Simulation summary

We ran PBE on orthorhombic HfPdSi (No. 62) (at 15 GPa) and found that its first-shell Pd bond distance (max.) is 3.049 angstrom and its ΔV/V is -7.278 %. When a sheet of Bi2GaSbTe6 is calculated with PBE, the effective mass of electrons is 0.14 mₑ. Experimentally, SrBi2Ta2O9 (orthorhombic layered perovskite, Cmc21) at ambient pressure has a density of 8.785 g/cm³ (theoretical density from lattice constants). Experimentally, SrBi2Ta2O9 (I4/mmm) at ambient pressure has a = 3.927, c = 25.142 Å (diffraction). When tetragonal SrBi2Ta2O9 (at 2 GPa) is calculated with r2SCAN, the lattice parameter along the a axis is 3.901 angstrom, the c is 24.45 angstrom, the mass per unit volume is 9.027 g/cc, the mean distance to the closest neighbouring atom is 2.101 angstrom, the shortest bond length from Bi to its first coordination sphere is 2.299 angstrom and the first-shell Bi bond distance (max.) is 2.299 angstrom. We ran PBEsol+D3(BJ) on hexagonal InTe (No. 194) (-2.4% biaxial strain in the (0001) plane) (remark: without LO-TO splitting) and found that its top zone-centre optical mode is 225 cm^-1. We ran r2SCAN on trigonal HfGeSi2S8 (No. 156) and found that its mass per unit volume is 1.881 g/cc, its mean distance to the closest neighbouring atom is 2.139 angstrom, its lattice parameter along the a axis is 7.079 angstrom and its c is 11.47 angstrom. We ran SevenNet-l3i5 (machine-learned potential) on trigonal MnPt2Co9 (No. 164) and found that its incompressibility is 184 GPa. As measured, CoFe (Pm-3m) has a saturation moment per atom of 2.35 μB (CsCl type (B2), atomically ordered). When cubic CoFe (No. 221) is calculated with r2SCAN, the magnetization M is 2.41 Bohr magnetons per atom. We ran PBE on Mo3Fe3C (Fd-3m) and found that its maximum local spin moment is 1.020 μ_B. We ran SevenNet-0 (machine-learned potential) on orthorhombic GeSi2O6 (No. 21) (-2.25% biaxial strain in the (001) plane) and found that its E_strain is 5.529 meV atom⁻¹ and its mean in-plane stress σ_∥ (positive = tensile) is -2.624 GPa. When trigonal ZrSiC2 (No. 156) is calculated with PET-OMat-S (machine-learned potential), the elastic stiffness coefficient c44 is 14.87 GPa and the Poisson's ratio ν_H in the Hill approximation is 0.365. When monoclinic ordered Mg0.5Zn0.5O (No. 8) is calculated with SevenNet-0 (machine-learned potential), the cell volume per atom is 12.4 A^3/atom. We ran Stillinger-Weber (force field) on a 2D form of MoSe2 (+1% uniaxial strain in its plane, at right angles to a shortest lattice vector) and found that its E_strain is 1.010 meV atom⁻¹ and its uniaxial membrane stress (negative in compression) is 1.021 N/m. We ran Stillinger-Weber (force field) on trigonal HgZnSeTe (No. 156) (remark: without LO-TO splitting) and found that its top zone-centre optical mode is 306 cm^-1. We ran GW (G0W0 from PBE) on rhombohedral ordered Ge0.25Si0.75 (No. 160) (-1.5% biaxial strain in the (0001) plane) and found that its theoretical energy gap is 0.93 eV. When rhombohedral SnPbSeTe (No. 160) is calculated with r2SCAN (remark: doubtful: it includes the strain energy of another functional's geometry), the enthalpy of formation is -0.45 eV/atom. When tetragonal MnFeCo2Pt2Ni2 (No. 123) (+2.4% biaxial strain in the (001) plane, other dimensions held) is calculated with PET-OMat-S (machine-learned potential), the E_strain is 16.41 meV atom⁻¹ and the mean in-plane stress σ_∥ (positive = tensile) is 8.444 GPa. We ran LDA on ScB4Al3N8 (Pm) (remark: doubtful: it includes the strain energy of another functional's geometry) and found that its enthalpy of formation is -1.54 eV/atom. We ran PBE on orthorhombic ordered Ta0.25Nb0.75C (No. 65) (-2% biaxial strain in the (001) plane) and found that its first-shell C bond distance (max.) is 2.241 angstrom and its ε_zz (z normal to the (001) plane) is 1.224 %. When trigonal ScLuAl2O6 (No. 164) is calculated with PET-OMat-S (machine-learned potential), the elastic stiffness coefficient c44 is 133.1 GPa. When tetragonal NiAg2Cu4 (No. 107) is calculated with PBEsol, the density of states N(E) averaged over approximately E_F ± 0.2 eV is 0.357 states/eV per atom. We ran PBE on orthorhombic RbTiOSe (No. 25) and found that its cell volume per atom is 25.9 A^3/atom. When InGaSe3 (R32) is calculated with r2SCAN+SOC, the cell volume per atom is 23.7 A^3/atom. When rock-salt InN (-0.75% uniaxial strain along [001]) is calculated with PBEsol, the lowest zone-centre optic mode frequency (negative when imaginary) is 265.6 cm^-1. When tetragonal La2MnAlSe6 (No. 123) is calculated with PBEsol, the enthalpy of formation is -1.07 eV/atom. When SrTiO3 (Pm-3m) at ambient pressure is measured, the volume is 11.91 Å³/atom (diffraction). We ran PBE on cubic SrTiO3 (at 4 GPa) and found that its cell volume per atom is 12.0 A^3/atom. When monoclinic Bi2CuSn (No. 12) (at 0.5 GPa) is calculated with PBE+D3(BJ), the density of states N(E) averaged over approximately E_F ± 0.2 eV is 0.515 states/eV per atom and the average electron speed at the Fermi level is 9.805 10⁵ m/s. We ran HSEsol on monoclinic AgCrZrS4 (No. 10) and found that its theoretical energy gap is 1.11 eV. When trigonal Al4Te2SeS (No. 156) is calculated with PBE+D3(BJ) (remark: without LO-TO splitting), the top zone-centre optical mode is 456 cm^-1. We ran PBEsol on WZ GaAs (+1.5% uniaxial strain along [0001]) and found that its average strain perpendicular to the loading direction is -0.256 %. We ran PBEsol on zinc-blende AgI (started as zinc blende) and found that its total energy per atom referenced to the wurtzite (B4) structure is -0.02 meV atom⁻¹. When orthorhombic SnGeSeTe (No. 31) (+1.5% uniaxial strain along [100]) is calculated with rev-vdW-DF2 (remark: doubtful), the effective mass of electrons is 0.22 mₑ. We ran r2SCAN on hexagonal TaAs (No. 194) and found that its cell volume per atom is 17.3 A^3/atom.